DFT results

Compound & Symmetry & Case & Method & Remark & Result & measured \\
\hline
Pt2Si & P31m & Li substituting for Si (9-fold site), 1 in 9 & SCAN+rVV10 & - & density of electronic states g(E) within roughly 0.4 eV on either side of the Fermi level 0.325 states/eV per atom & - \\
TaVMn$_2$Ir$_2$Al$_2$ & P-4m2 & neutral vanadium antisite on the Mn site, simulation box of 32 atoms & PBEsol & - & density of electronic states g(E) within roughly 0.4 eV on either side of the Fermi level 0.369 states/eV per atom; spin polarization near the Fermi level -25.47 %; total spin magnetic moment of the cell 2.187 Bohr magnetons; largest atomic spin magnetic moment 1.411 Bohr magnetons & - \\
LiAg$_3$Cl$_4$(1 0 0) slab & I-42m & 8.7 Å slab & PBEsol & - & ionisation energy 7.01 eV & - \\
Nb4NiInC2 & P-6m2 & - & MACE-MPA-0 (machine-learned potential) & without LO-TO splitting & highest-frequency Γ mode without LO–TO splitting 509 cm^-1 & - \\
Sc$_3$NiZn$_2$(1 1 0) slab & P4/mmm & 6.8 Å slab & HISS & - & work function 3.76 eV & - \\
alpha′-Ag$_3$In(1 1 1) slab & Pm-3m & 4.8 Å slab & optB86b-vdW & doubtful: it includes the strain energy of another functional's geometry & specific surface energy 0.81 J m-2 & - \\
W2B & I4/mcm & (101) surface, 7.2 Å film & PBEsol & - & specific surface energy 3.70 J m-2 & - \\
TiIn$_2$(1 0 0) slab & Cmmm & 8.5 Å slab & r2SCAN & - & work function 4.33 eV & - \\
Al$_2$In$_2$PAsSb$_2$ & Amm2 & - & r2SCAN & - & harmonic mean of the directional hole effective masses 0.148 m₀; Hill shear modulus 31.77 GPa; VRH Young's modulus 80.82 GPa; alloy formation enthalpy from the Amm2 parent compounds Al$_4$PAsSb$_2$ and In$_4$PAsSb$_2$ 10.06 meV atom⁻¹; Poisson's ratio (Voigt–Reuss–Hill average) 0.272; H$_V$ (empirical estimate) 4.797 GPa & - \\
BaAuO2 & P63/mmc & (11-20) surface, 8.4 Å film & MACE-MPA-0 (machine-learned potential) & - & specific surface energy 0.41 J m-2 & - \\
W2Al5 & P4/mbm & (100) surface, 4.6 Å film & MS0 & doubtful: it includes the strain energy of another functional's geometry & specific surface energy 2.03 J m-2 & - \\
Rb$_3$FeO$_3$ & C2/m & substitutional N on the O site (N$_\text{O}$) (5-fold site), site fraction 1/12 & r2SCAN+rVV10 & - & substitution energy E$_{sub}$ 3.95 eV & - \\
WPbO$_4$ & P2$_1$3 & - & r2SCAN & - & calculated largest energy gap near the Fermi level 4.866 eV; calculated ε(lowest unoccupied) − ε(highest occupied) 4.866 eV & WPbO4 (I41/a): optical gap = 4.3 eV (exciton peak from polarized reflectivity) \\
MgCd$_2$Zn$_3$S$_6$ & P31m & - & PBEsol & - & total (electronic + ionic) dielectric constant 8.8 & - \\
UIrGa$_5$ & P4/mmm & - & PBEsol & - & lattice constant a 4.285 angstrom; unit-cell edge length c 6.649 angstrom & a = 4.317, c = 6.745 Å (HoCoGa5 type, diffraction) \\
ZrNi$_2$Si$_2$ & I4/mmm & substitutional Ga on the Si site (Ga$_\text{Si}$), with 5.56% gallium & mTASK & - & density of electronic states g(E) within roughly 0.4 eV on either side of the Fermi level 0.524 states/eV per atom & - \\
beta-RbCO$_2$(0 1 0) slab & - & 11.3 Å slab & PBEsol & - & specific surface energy 1.41 J m-2 & - \\
CdHg$_4$Te$_5$(0 1 0) slab & Imm2 & 11.5 Å slab & HSE06 & - & ionisation energy 5.36 eV & - \\
La$_6$ZnBi$_2$ & P-62m & - & PET-OMat-S (machine-learned potential) & - & bulk modulus B 38 GPa & - \\
Hf3TiNbN5 & R3m & neutral Hf vacancy (site 1 of 3), 40-atom cell & r2SCAN+D3(BJ) & - & density of electronic states g(E) within roughly 0.4 eV on either side of the Fermi level 0.307 states/eV per atom & - \\
Fe4Si3Ge5 & C2 & - & optPBE-vdW & - & formation energy from the elements -0.04 eV/atom & - \\
HgInCl & I4/mmm & substitutional Zn on the Hg site (Zn$_\text{Hg}$), with 25% zinc & r2SCAN+rVV10 & doubtful: the result may have an error that comes from the set-up or the analysis & doped-site bond distance d$_{avg}$, averaged over the 12 nearest neighbours 3.438 angstrom & - \\
chalcopyrite CuGaTe$_2$ & - & - & RS-DDH & - & calculated largest energy gap near the Fermi level 1.078 eV; calculated ε(lowest unoccupied) − ε(highest occupied) 1.078 eV & band gap = 1.24 eV (chalcopyrite, direct) \\
VTiTaO$_6$ & P4$_2$nm & neutral O interstitial (O$_\text{i}$), simulation box of 36 atoms & LDA+U & - & total spin magnetic moment of the cell 6 Bohr magnetons; largest atomic spin magnetic moment 1.458 Bohr magnetons & - \\